Computed values

With r²SCAN, we obtain for ZrMn6Sn6 in No. 191 a maximum magnetic moment on an individual atom of 3.63 μ_B, a saturation magnetic polarisation J_s of 0.00 T, a magnitude of the spin polarisation of the Fermi-level density of states of 0.00 % and an energy by which FM order is favored over the best competing order of -24 meV per magnetic atom. When it is measured, the ordered moment is 2.11 μB (powder, for Mn, 2 K, neutron diffraction).

With r²SCAN, we obtain for ErNiSn in No. 62 a cell volume per atom of 19.7 Å^3/atom. In experiments on it, the volume is 19.88 Å³/atom (diffraction).

Calculations on Ca2Pd4Ga3 in Cmce with r²SCAN yield a cell volume per atom of 17.9 Å^3/atom.

With GGA-PBEsol, we obtain for tetragonal CdP2 a cell volume per atom of 22.8 Å^3/atom. Experiment gives CdP2 (P43212) a volume of 23.04 Å³/atom (diffraction).

Calculations on LiBS2 in No. 122 with r²SCAN yield a calculated density of 2.30 g/cm3, a formation energy with respect to competing phases of 4 meV per atom and an E_coh of 4.32 eV/atom.

With r²SCAN, we obtain for Pb3O4 in No. 55 a shear modulus μ of 24 GPa and an elastic modulus (E) of 61 GPa.

Calculations on the (0 1 3) surface plane of Mg2Au in No. 62 with r²SCAN yield a surface formation energy of 0.95 J/m^2.

Calculations on Ba24Zr5WO36 in P-3 with HSEsol yield a calculated density of 6.44 g/cm3 and a formation energy with respect to competing phases of 62 meV per atom.

Calculations on Pt5Ge in No. 12 with r²SCAN yield an E_f of -0.20 eV/atom.

With r2SCANh, we obtain for Sr24ZrTi7O40 in No. 119 a calculated bandgap of 4.32 eV.

Calculations on a neutral Al vacancy in YAg4Al2 in I4/mmm (Al-rich) with r²SCAN yield an energy of formation of 1.55 eV.

Calculations on neutral Va_{Al} in Cu2GaAlTe4 in No. 82 (at the Al-rich extreme) with r2SCAN+rVV10 yield an energy of formation of 2.21 eV.

Calculations on Ga2Se3 in No. 11 with r²SCAN yield a r2SCAN high-frequency relative permittivity of 5.58. Measurements on Ga2Se3 (phase not stated) find an electronic permittivity of 8.9.

With r2SCAN+U, we obtain for Li2Fe3SbO8 in No. 186 a K_0 of 151 GPa.

Calculations on ZnBeO2 in No. 122 with r2SCAN (on a learned potential's structures, which DFT didn't relax again where its forces were small, with any size correction from that potential's own relaxations) yield an interstitial Cu migration barrier along the lowest-energy path of 0.92 eV.

With the study of a defect (r2SCAN+rVV10, against HSE06's band edges), we obtain for N_{i} in Sb2SiTe4 in No. 166 a formation energy of the defect with the Fermi level at mid-gap, under growth conditions that favour it of 3.09 eV and an interstitial E_f at E_F = E_g/2 (elemental chemical potential) of 0.77 eV.